DFT results

ZrSe2 in P63/mmc was studied in GFN1-xTB (tight binding) (remark: doubtful: it relaxed to a cell whose proportions differ from the given one's by over 8%), where its volume per atom equals 24 A^3/atom.
Sn6Fe2MnLu3 in Cmmm, No. 65 was studied in DFT (PBE), where its volume per atom equals 21 A^3/atom.
Within Vashishta (force field), 4H-carborundum (+1.6% uniaxial strain along [1-100]) is found to have a volume per atom of 10 A^3/atom. Experimentally, unstrained SiC (27-layer polytype, R3m) has a volume of 10.34 Å³/atom (diffraction).
rock-salt cadmium(II) telluride was studied in MACE-MPA-0 (machine-learned potential), where its volume per atom equals 29 A^3/atom. Experimentally, CdTe (F-43m) has a volume of 34.01 Å³/atom (diffraction).